1T-SnS$_{2}$
functional: r²SCAN+rVV10, harmonic
remark: without LO-TO splitting
top zone-centre optical mode: 344 cm-1
lab value: highest zone-centre phonon = 339 cm⁻¹ (single crystal, room-temperature far-infrared reflectivity)

LaRhO3 (Pnma), on the r2SCAN structure
functional: QSGW
calculated bandgap: 2.5 eV
lab value: band gap = 1.6 eV

Ni$_{3}$Sn$_{4}$ (C2/m, No. 12)
functional: r²SCANh
modulus of elasticity in shear (isotropic): 58.1 GPa
isotropic Young's modulus: 150 GPa
isotropic Poisson's ratio: 0.289
C$_{11}$: 213 GPa
C$_{12}$: 76.6 GPa
C$_{13}$: 72.0 GPa
lab value: shear modulus = 45 GPa, Young's modulus = 136 GPa, Poisson's ratio = 0.33 (monoclinic)

CsErZnSe$_{3}$ (Cmcm, No. 63)
functional: BEEF-vdW
remark: 4f levels left out
calculated bandgap: 2.2 eV
lab value: optical gap = 2.56 eV (for the face normal to the 10.9 Å axis, at an unstated temperature, by optical absorption, on a single crystal)

orthorhombic InVO$_{4}$
functional: revPBE
C$_{33}$: 124 GPa
C$_{44}$: 41.0 GPa
C$_{66}$: 34.1 GPa

CeMoO$_{4}$Cl (Pc, No. 7)
functional: PBEsol
E$_{f}$: -2.5 eV/atom

BaSn2S5 (Pccn)
functional: HSEsol
calculated E$_{g}$ (direct): 2.64 eV

vacancy-ordered double perovskite Cs2SnBr6 (Fm-3m), on the r2SCAN+rVV10 structure
functional: B3LYP
calculated E$_{g}$ (direct): 2.61 eV

CaCuP$_{2}$O$_{7}$ (P2$_{1}$/c, No. 14)
functional: revPBE+D3
calculated E$_{g}$ (direct): 0.90 eV

alpha-Co$_{2}$SiO$_{4}$
functional: MS2
E$_{f}$: -1.8 eV/atom
lab value: formation enthalpy = -353 kcal/mol (single crystal, 298 K)

zinc-blende GaAs (F-43m)
functional: revPBE+D3
remark: of the electrons alone, at long wavelengths
refractive index n: 3.63
linear birefringence: 0.000
lab value: refractive index = 3.3 (298 K)

CrB-type ZrNi
functional: vdW-DF2
E$_{f}$: -0.5 eV/atom
lab value: formation enthalpy = -101 kJ/mol (give or take 0.016, by direct synthesis calorimetry)

CsPbI$_{2}$Br (Pnma, No. 62)
functional: r²SCAN+D4
E$_{f}$: -1.3 eV/atom

FeB-type YNi
functional: RPBE
cell volume per atom: 21 Å^3/atom
lab value: volume = 20.34 Å³/atom (diffraction)

β-Cs$_{2}$SO$_{4}$
functional: r²SCAN+D4
maximum Gamma-point phonon wavenumber with the LO-TO correction: 1154 cm-1

Sm-211 (BaSm$_{2}$CuO$_{5}$)
functional: r²SCANh
remark: in its own antiferromagnetic order; 4f moments left out
total magnetic moment per atom: 0.0 μB per atom

EuAuSb (P6$_{3}$/mmc, No. 194)
functional: AM05
unit-cell edge length a: 4.665 angstrom
lattice constant c: 8.075 angstrom
lab value: a = 4.671 Å (X-ray diffraction)

γ-Ge$_{3}$N$_{4}$
functional: r2SCAN
E$_{f}$: 0.0 eV/atom
lab value: Ge3N4 (phase not stated): formation enthalpy = -15.1 kcal/mol (298 K)

Ba$_{3}$NiTa$_{2}$O$_{9}$ (P$\bar{3}$m1, No. 164)
functional: PBE
low-frequency dielectric constant: 32
lab value: static permittivity = 23 (perovskite, ceramic, microwave frequency)

MnPSe3 (R-3)
functional: r²SCANh
cell volume per atom: 25 Å^3/atom

tetragonal BiOCl (P4/nmm, No. 129)
functional: SCAN
E$_{f}$: -1.3 eV/atom
lab value: formation enthalpy = -366.9 kJ/mol (tetragonal, 298 K)

NaYbS$_{2}$ (R$\bar{3}$m, No. 166)
functional: LAK
unit-cell edge length a: 3.969 angstrom
lattice constant c: 19.521 angstrom
lab value: a = 3.904 Å (tabulated as the in-plane octahedron edge)

CoFe$_{2}$O$_{4}$ (Imma, No. 74)
functional: HSE06+D3
remark: D3 may have made this false
E$_{f}$: -1.7 eV/atom
lab value: CoFe2O4 (cubic, Fd-3m): formation enthalpy = -1088.7 kJ/mol, or -1.6119 eV/atom (298 K)

Heusler Co$_{2}$MnSi (Fm$\bar{3}$m, No. 225)
functional: r²SCAN+rVV10
unit-cell edge length a: 5.571 angstrom
lab value: a = 5.654 Å (L21, 298 K)

antifluorite Na$_{2}$Se
functional: r²SCAN+D4
E$_{f}$: -1.3 eV/atom
lab value: formation enthalpy = -337.7 kJ/mol (298.15 K)

KV2O4(IO3)3 (Ima2)
functional: RPBE
remark: it relaxed far from the starting structure
unit-cell edge length a: 13.274 angstrom
lattice parameter b: 15.520 angstrom
lattice constant c: 8.941 angstrom
lab value: a = 14.136, b = 10.201, c = 8.064 Å (293 K, diffraction, on the paper's own axes)

ZrNiSn half-Heusler
functional: RPBE
C$_{33}$: 219 GPa
C$_{44}$: 64.4 GPa
C$_{66}$: 64.4 GPa

MgAl2O4 spinel (Fd-3m)
functional: PBEsol
calculated bandgap: 5.2 eV

Mn$_{3}$B$_{4}$ (Immm, No. 71)
functional: PET-OMATPES (a learned potential that was trained on r²SCAN), at its own relaxed structure and not DFT's
E$_{f}$: -0.4 eV/atom
lab value: formation enthalpy = -236.4 kJ/mol (orthorhombic, 298 K)

B2 HfCo
functional: PBE
total magnetic moment per atom: 0.5 μB per atom

W$_{5}$B$_{21}$ (P6$_{3}$/m, No. 176)
functional: r²SCAN+rVV10
E$_{f}$: -0.2 eV/atom

half-Heusler HfPtSn
functional: PBE
calculated E$_{g}$ (direct): 1.85 eV